Comparing methods with experiment: band gap

### zinc-blende AlAs (F-43m)
| source | value | notes |
|---|---|---|
| lab | 2.2 eV | 298 K |
| lab | 2.16 eV | - |
| lab | 2.1 eV | zinc blende, photoresponse of surface barrier contact |
| r2SCAN meta-GGA | 1.81 eV | calculated |
| HSE06 hybrid DFT | 2.12 eV | calculated |
| GW (G0W0 from LDA) | 1.92 eV | calculated |
| PBE0 | 2.84 eV | calculated |
| GW (G0W0 from HSE06) | 2.34 eV | calculated |

### CdGeP2 chalcopyrite
| source | value | notes |
|---|---|---|
| lab | 1.8 eV | 0 K |
| DFT (PBE) | 0.62 eV | calculated |
| HSE06 hybrid DFT | 1.68 eV | calculated |
| DFT (PBEsol) | 0.81 eV | calculated |
| DFT-LDA | 0.82 eV | calculated |
| PBE0 | 2.31 eV | calculated |

### ZrSe2 (P-3m1)
| source | value | notes |
|---|---|---|
| lab | 1.2 eV | 1T |
| lab | 1.18 eV | - |
| lab | 1.12 eV | single crystal, optical absorption |
| mBJ | 0.42 eV | calculated |
| DFT (PBEsol) | 0.00 eV | calculated |
| r2SCAN meta-GGA | 0.32 eV | calculated |
| DFT (PBE) | 0.41 eV | calculated |
| DFT-LDA | 0.00 eV | calculated |

### Mo (Im-3m)
| source | value | notes |
|---|---|---|
| lab | 0 eV | a metal, no gap |
| DFT (PBE) | 0.00 eV | calculated |
| DFT (PBEsol) | 0.00 eV | calculated |
| PBE+SOC | 0.00 eV | calculated |
| MS-PBEl | 0.00 eV | calculated |
| r2SCAN meta-GGA | 0.00 eV | calculated |

### AlB2-type TiB2
| source | value | notes |
|---|---|---|
| lab | 0 eV | a metal, no gap |
| rSCAN | 0.00 eV | calculated |
| r2SCAN meta-GGA | 0.00 eV | calculated |
| HSE06 hybrid DFT | 0.00 eV | calculated |
| DFT-LDA | 0.00 eV | calculated |
| BLYP | 0.00 eV | calculated |

### β-InI3
| source | value | notes |
|---|---|---|
| lab | 2.71 eV | optical gap, from a Tauc plot for indirect transitions, at an unstated temperature, by diffuse reflectance, on a powder |
| rev-vdW-DF2 | 1.84 eV | calculated |
| PBE0 | 3.64 eV | calculated |
| DFT-LDA | 1.73 eV | calculated |
| HSE06 hybrid DFT | 3.06 eV | calculated |
| r2SCAN meta-GGA | 2.67 eV | calculated |

### wakefieldite (YVO4)
| source | value | notes |
|---|---|---|
| lab | 3.8 eV | - |
| r2SCAN meta-GGA | 3.33 eV | calculated |
| HSE06 hybrid DFT | 4.49 eV | calculated |
| mBJ | 3.83 eV | calculated |
| PBE0 | 5.36 eV | calculated |
| GW (G0W0 from r2SCAN) | 5.11 eV | calculated |

### NaRhO2 (R-3m)
| source | value | notes |
|---|---|---|
| lab | 1.8 eV | 298 K, UV-vis diffuse reflectance |
| HSE06 hybrid DFT | 3.14 eV | calculated |
| DFT (PBEsol) | 1.21 eV | calculated |
| DFT (PBE) | 1.19 eV | calculated |
| r2SCAN meta-GGA | 1.73 eV | calculated |